Simulation summary

Task: estimate the GGA-PBEsol result for YHfPt<sub>4</sub>Ge<sub>2</sub> (yttrium hafnium platinum germanide) in No. 187.
Answer: V/N 18 Å³/atom

Task: estimate the PET-MAD-S 1.6 (machine-learned potential) result for Ca<sub>4</sub>N<sub>2</sub>BrI in No. 166.
Answer: V/N 22 Å³/atom

Task: estimate the GGA-PBEsol result for CaPt<sub>2</sub>GaSi (calcium platinum gallium silicide) in No. 107.
Answer: V/N 18 Å³/atom

Q: What does DFT-LDA give for HfZrTi<sub>2</sub>As<sub>2</sub> (hafnium zirconium titanium arsenide) in No. 107 (under 5 GPa pressure)?
A: The V/N is 16 Å³/atom.

Task: estimate the GGA-PBEsol result for IrCo<sub>2</sub>Al<sub>3</sub> intermetallic in No. 65.
Answer: V/N 12 Å³/atom

Task: estimate the HSE result for low-pressure Mg<sub>3</sub>BN<sub>3</sub> ((0001)-plane biaxial strain: -3%).
Answer: V/N 12 Å³/atom
Experiment gives unstrained Mg3BN3 (P63/mmc) a volume of 12.46 Å³/atom (diffraction).

Q: What does r²SCAN give for Pb<sub>5</sub>S<sub>2</sub>Se<sub>3</sub> in No. 139?
A: The V/N is 28 Å³/atom.

Task: estimate the DFT-LDA result for MgAu<sub>2</sub>Al intermetallic in No. 225.
Answer: V/N 16 Å³/atom

Task: estimate the MACE-MPA-0 (machine-learned potential) result for W2GaC in P63/mmc (at 1.5 GPa).
Answer: V/N 13 Å³/atom

Task: estimate the r²SCAN+D3(BJ) result for Hf2TaWS4Se4 in C2/m.
Answer: V/N 22 Å³/atom

Task: estimate the GGA-PBEsol result for MoPdNi<sub>2</sub>Ge<sub>2</sub> (molybdenum palladium nickel germanide) in No. 99.
Answer: V/N 13 Å³/atom

Q: What does r²SCAN give for Pb<sub>3</sub>SnSe<sub>4</sub> (lead tin selenide) in No. 166 ((0001)-plane biaxial strain: -3%)?
A: The V/N is 28 Å³/atom.

Q: What does AM05 give for MoGa<sub>3</sub> intermetallic in No. 221?
A: The V/N is 15 Å³/atom.

Task: estimate the r²SCAN+D4 result for KNaI<sub>2</sub>Cl<sub>4</sub> in No. 2.
Answer: V/N 33 Å³/atom

Q: What does WC give for Ni2AuAl in P4/mmm?
A: The V/N is 13 Å³/atom.

Q: What does MACE-MPA-0 (machine-learned potential) give for Ba<sub>4</sub>N<sub>2</sub>HBr in No. 166?
A: The V/N is 27 Å³/atom.

Task: estimate the r²SCAN result for La<sub>3</sub>ScS<sub>4</sub> (lanthanum scandium sulfide) in No. 65.
Answer: V/N 24 Å³/atom

Task: estimate the PET-OMat-S (machine-learned potential) result for Ga<sub>7</sub>N<sub>3</sub>Sb<sub>4</sub> in No. 146.
Answer: V/N 20 Å³/atom

Q: What does GGA-PBEsol give for Hg4MgZnSe4Te2 in C222?
A: The V/N is 29 Å³/atom.

Task: estimate the HSE result for Mn<sub>2</sub>GeSe<sub>4</sub> in No. 65 (remark: not the ground state).
Answer: V/N 22 Å³/atom
Experimentally, Mn2GeSe4 (Pnma) has a volume of 23.35 Å³/atom (diffraction).

Task: estimate the HSE result for ZnWO<sub>4</sub> (zinc tungsten oxide) in No. 88.
Answer: V/N 12 Å³/atom
Experimentally, ZnWO4 (P2/c) has a volume of 11.03 Å³/atom (diffraction).

Task: estimate the PBEsol+D3 result for ZnIn<sub>2</sub>SnO<sub>6</sub> (zinc indium tin oxide) in No. 146.
Answer: V/N 12 Å³/atom

Task: estimate the GGA-PBEsol result for Rb3TaO8 in I-42m.
Answer: V/N 17 Å³/atom
Experiment gives it a volume of 16.76 Å³/atom (diffraction).

Task: estimate the PET-MAD-S 1.6 (machine-learned potential) result for Li3InAl2S6 in I-4.
Answer: V/N 21 Å³/atom